DFT results

Crystal, Symmetry, System, experimental value, Functional, Cell volume per atom [Å³/atom]
Zr2CaBaO6, #123, -, -, rigid-ion Morse (force field), 14.4
SnHf3Se2Te6, P3m1, -, -, rev-vdW-DF2, 29.1
Mg2Pb, Fm-3m, -, "volume 26.38 Å³/atom (293 K, diffraction)", PBE+D3(BJ), 26.0
Ti2LaKO6, #38, -, -, MACE-MPA-0 (machine-learned potential), 12.3
Ni3Co2Si10, #166, "(0001) biaxial strain, ε = +1.6%", -, SevenNet-l3i5 (machine-learned potential), 13.3
CuAu-ordered Ga0.5In0.5Sb, #115, external pressure of 4 GPa, -, BLYP, 32.3
HfZr3N4, Cmmm, -, -, r²SCAN, 11.9
wurtzite indium mononitride, #186, "(10-10) biaxial strain, ε = -4.5%", unstrained InN (P63mc): volume 15.39 Å³/atom (diffraction), r²SCAN, 14.9
PdLiPt3, #8, -, -, PBEsol, 14.4
SnCuAg2, #11, "(100) biaxial strain, ε = +1.5%", -, PET-OMAD-S (machine-learned potential), 16.9
rock-salt lithium bromide, #225, -, volume 20.81 Å³/atom (diffraction), PBEsol, 19.8
MoReO5, #9, -, -, PBE, 11.8